Calculated properties

Crystal	Symmetry	Case	Functional	Calculated direct gap Eg,dir [eV]	observed
ordered Ga0.5In0.5N	C2/m	-	HSE06 hybrid DFT	1.703	Ga0.5In0.5N (alloy, wurtzite, P63mc): band gap = 1.75 eV (film, 295 K, optical absorption)
Sc2YN3	C2/m	biaxially strained by +3% in the (100) plane	r2SCAN meta-GGA	0.918	-